Calculated properties

Al1 In3 Mo2 Sc1 (Cm) was studied in r²SCAN, where its crystal density equals 7.514 g/cm3, its average nearest-neighbour interatomic distance equals 2.746 Å, its cell length a equals 9.856 Å, its b-axis length equals 5.548 Å, its lattice parameter c equals 9.834 Å and its angle between the a and c axes of the conventional cell equals 90.09 deg.
Within GAM, LuFeSi (P4/nmm) is found to have a formation energy per atom of -0.41 eV atom⁻¹.
Within WC, Cd1 Cl6 Na2 Sn1 (R3) is found to have a reciprocal of the direction-averaged inverse hole effective mass of 1.732 m₀.
Within LDA, Pb5 Pt2 (R-3m) is found to have a theoretical energy band gap of 0.00 eV.
Within optPBE-vdW, Cs1 Pb1 Sb1 (P6_3mc) is found to have a volume of 45.0 Å3/atom.
Co2 Fe1 Ni1 (I-4m2) (-1.6% biaxial strain in the (001) plane) was studied in r²SCAN, where its average in-plane stress (σxx + σyy)/2 (tensile > 0) equals -2.534 GPa.
Ir1 S2 Tl1 (P6_3/mmc) was studied in HSE06, where its theoretical lowest direct band-gap energy E_dir equals 1.540 eV, its modulus of rigidity (Hill average) equals 31.89 GPa, its polycrystalline Young's modulus (Hill) equals 84.17 GPa, its elastic stiffness c11 equals 166.5 GPa, its elastic stiffness c12 equals 62.41 GPa and its elastic stiffness c13 equals 47.79 GPa.
Within PBEsol, NpSi3 (P4/mmm) is found to have a Debye temperature from elastic constants of 450.4 K.
ordered Ba0.5Sr0.25Ca0.25S (P2/m) was studied in SCAN+rVV10 (remark: doubtful), where its electron band mass equals 0.44 m₀.
MoSn3S7Te (P3m1) was studied in r2SCAN+rVV10, where its volume equals 22.8 Å3/atom.
Within r²SCAN, Br2 Cl1 Cs4 H1 (P2/m) is found to have a frequency of the lowest Γ-point optical mode (negative values denote imaginary frequencies) of 26.09 1/cm.
Within r²SCAN, Al1 Co2 Sc2 (Immm) is found to have a cell length a of 3.935 Å, a b-axis length of 5.221 Å, a lattice parameter c of 7.627 Å, a crystal density of 4.976 g/cm3 and an average nearest-neighbour interatomic distance of 2.484 Å.
Experimentally, unstrained Ga1 Sb1 (zincblende, F-43m) has a density of 5.614 g/cm³. Within r²SCAN, Ga1 Sb1 (Pa-3) (+0.8% biaxial strain in the (111) plane) is found to have a cell length a of 7.543 Å, a crystal density of 5.927 g/cm3, an average nearest-neighbour interatomic distance of 2.635 Å, a minimum first-shell coordination distance d_min of Ga of 2.631 Å, a longest Ga–X distance (X = first-shell neighbor) of 2.725 Å and an out-of-plane strain normal to (111) of -0.414 %.
Mn1 Pt1 Si2 (P2_1) (no spin) was studied in BEEF-vdW (remark: doubtful: it includes the strain energy of another functional's geometry), where its energy difference ΔE with respect to the ferromagnetically initialised state equals 105.9 meV per Mn atom.
Within r²SCAN, O1 Zr3 (P6_322) (-1.5% biaxial strain in the (11-20) plane) is found to have an electronic density of states near the Fermi level (within about 0.2 eV) of 0.596 states/eV per atom, a strain energy per atom of 5.705 meV per atom and an average in-plane stress (σxx + σyy)/2 (tensile > 0) of -3.619 GPa.
When unstrained V (Im-3m) is measured, the volume is 13.86 Å³/atom (diffraction). V (Im-3m) (+2% biaxial strain in the (111) plane) was studied in r²SCAN, where its volume equals 13.2 Å3/atom.
Within r2SCAN+D3(BJ), Xe (Im-3m) (at 4.5 GPa) is found to have a volume of 41.7 Å3/atom.
C14H14N4O4 (P-1) (+3% biaxial strain in the (100) plane) was studied in HSE06+D3, where its theoretical energy band gap equals 3.21 eV.
COS (R3m) (+1% biaxial strain in the (10-10) plane) was studied in rVV10, where its electron band mass equals 1.45 m₀.
Experimentally, unstrained RhIn (Pm-3m) has a volume of 16.32 Å³/atom (diffraction). CsCl-type RhIn (-0.5% biaxial strain in the (110) plane) was studied in r2SCAN+rVV10, where its volume equals 16.3 Å3/atom.
Within r²SCAN, Fe2 O7 V2 (C2/c) is found to have a crystal density of 3.737 g/cm3, an average nearest-neighbour interatomic distance of 1.759 Å, a cell length a of 7.348 Å, a b-axis length of 8.149 Å, a lattice parameter c of 10.25 Å and an angle between the a and c axes of the conventional cell of 109.5 deg.
Bi1 Br2 Pb4 Sb1 (P2/m) was studied in r²SCAN, where its crystal density equals 7.953 g/cm3, its average nearest-neighbour interatomic distance equals 3.197 Å, its cell length a equals 7.900 Å, its b-axis length equals 4.629 Å, its lattice parameter c equals 8.005 Å and its angle between the a and c axes of the conventional cell equals 109.8 deg.
Within r2SCAN+D3(BJ), C1 Cl1 F3 (Cmc2_1) (at 1 GPa) is found to have a volume of 14.5 Å3/atom.
Within HSE06, La2 O4 Rb1 Tl1 (P-6m2) is found to have a theoretical energy band gap of 3.10 eV.
fcc Ir (Fm-3m) (-3% biaxial strain in the (110) plane) was studied in HSE06, where its electronic density of states near the Fermi level (within about 0.2 eV) equals 0.637 states/eV per atom and its Fermi velocity averaged over the Fermi surface equals 10.54 10⁵ m/s.
Measurements on LiO (P63/mmc) find a volume of 8.47 Å³/atom (diffraction). Within PBEsol, LiO (F-43m) is found to have a volume of 10.5 Å3/atom.
Mo1 N1 (P6_3/mmc) (+2.4% uniaxial strain along [1-100], other dimensions held) was studied in r²SCAN, where its average nearest-neighbour interatomic distance equals 2.166 Å, its minimum first-shell coordination distance d_min of Mo equals 2.146 Å and its longest Mo–X distance (X = first-shell neighbor) equals 2.232 Å.
Within HSE06, rocksalt InP (Fm-3m) (-1% biaxial strain in the (001) plane) is found to have an electronic density of states near the Fermi level (within about 0.2 eV) of 0.407 states/eV per atom, a Fermi velocity averaged over the Fermi surface of 8.265 10⁵ m/s, a strain energy per atom of 1.636 meV per atom and an average in-plane stress (σxx + σyy)/2 (tensile > 0) of -1.604 GPa.
Within PET-MAD-S 1.6 (machine-learned potential), Au1 Cu2 Hg1 (I-4m2) is found to have a formation energy per atom of 0.09 eV atom⁻¹.
Au3 Hf1 Na1 Te4 (P-43m) (+1.2% biaxial strain in the (001) plane) was studied in r2SCANh, where its theoretical lowest direct band-gap energy E_dir equals 1.595 eV.
Within vdW-DF, As1 K3 P2 (C2/c) (-0.8% uniaxial strain along [100]) is found to have a volume of 34.6 Å3/atom.
Within PBEsol+SOC, Ce1 Cu2 Mg1 (P6_3/mmc) (remark: doubtful: the average over energy may be far from the value at the Fermi level itself, and can even change the other way) is found to have an electronic density of states near the Fermi level (within about 0.2 eV) of 2.021 states/eV per atom.